Calculated properties

crystal  space group  system  method  remark  result  lab value
MnCoB4  Pmm2, no. 25  biaxially strained by +2.4% in the (001) plane  PBEsol  -  D(E) averaged from about 0.2 eV below to about 0.2 eV above E_F 0.268 states/eV per atom; half-trace of the in-plane stress tensor (compression negative) 14.08 GPa  -
Nb4CN3  P-3m1, no. 164  biaxially strained by -0.8% in the (11-20) plane  LDA  -  D(E) averaged from about 0.2 eV below to about 0.2 eV above E_F 0.299 states/eV per atom  -
LuBiAl2O6  Fm-3m, no. 225  -  PBEsol  -  effective mass of electrons 0.24 m_e  -
phi-AgIn2  -  biaxially strained by +1.6% in the (001) plane  r2SCAN  doubtful: the k-mesh, or the interpolation on it, may be too coarse  unit-cell edge length a 6.967 Å; lattice parameter c 5.609 Å; minimum first-shell distance around Ag 2.804 Å; maximum distance from Ag to its first-shell neighbors 2.988 Å; strain component in the direction normal to (001) -2.338 %  unstrained AgIn2 (CuAl2 type, I4/mcm): a = 6.883, c = 5.615 Å
zinc-blende BP  F-43m, no. 216  biaxially strained by -1.5% in the (001) plane  GW (G0W0@PBE)  -  calculated band-gap energy 1.70 eV  unstrained BP (F-43m): band gap 2.1 eV
W2PtNi  Pmmm, no. 47  -  PBE  -  formation energy per atom -0.06 eV/atom  -
rock-salt InN  Fm-3m, no. 225  -  PBE  -  incompressibility 159 GPa  bulk modulus 170 GPa (rocksalt)
MoO3  Cmcm  +2.4% uniaxial strain along [001]  rev-vdW-DF2  doubtful: the gap is so narrow that the bands may be crossed or inverted  calculated minimum vertical band gap 0.896 eV  MoO3 (orthorhombic alpha-MoO3, Pnma): smallest direct gap 3.2 eV (nanostructure, diffuse reflectance spectroscopy)
CuSbCl4  P2/m  -  PBE+D3(BJ)  -  calculated density 3.665 g/cm^3; mean NN distance 2.581 Å; unit-cell edge length a 5.919 Å; lattice parameter b 3.760 Å; lattice parameter c 6.684 Å; β angle of the conventional unit cell 94.90 deg  -
TaTiN2  Imm2  -  MACE-MPA-0 (machine-learned potential)  -  shear modulus (VRH average) 147.9 GPa; modulus of elasticity (Hill average) 385.8 GPa; Poisson's ratio ν_H in the Hill approximation 0.305; polycrystalline P-wave velocity 7.147 km s⁻¹; polycrystalline transverse sound velocity 3.788 km s⁻¹; Θ_D (elastic) 578.4 K  -
MoAl  Cmmm  -  revPBE  -  calculated band-gap energy 0.00 eV  -
SnPtTe4  -  2D sheet  PBE  doubtful: the gap is so narrow that the bands may be crossed or inverted  calculated minimum vertical band gap 0.427 eV  -
Ge3Hf3N8  P-6, no. 174  -  GLLB-SC  -  m_h* (harmonic average over directions) 1.927 m_e  -
alpha-PbO  -  biaxially strained by -1% in the (001) plane  HSE06@PBE  -  calculated band-gap energy 1.88 eV  unstrained PbO (α, P4/nmm): band gap 1.96 eV (direct)
Hf3NbO8  P-4m2, no. 115  -  r²SCAN+rVV10  doubtful: the average over energy may be far from the value at the Fermi level itself, and can even change the other way  D(E) averaged from about 0.4 eV below to about 0.4 eV above E_F 0.257 states/eV per atom  -
CoPt  Pm-3m, no. 221  -  PBE  -  D(E) averaged from about 0.2 eV below to about 0.2 eV above E_F 1.620 states/eV per atom; near-E_F spin polarization -87.07 %; largest atomic spin magnetic moment 1.994 Bohr magnetons  CoPt (CuAuI type, P4/mmm): ordered moment 1.6 μB (for Co, ordered)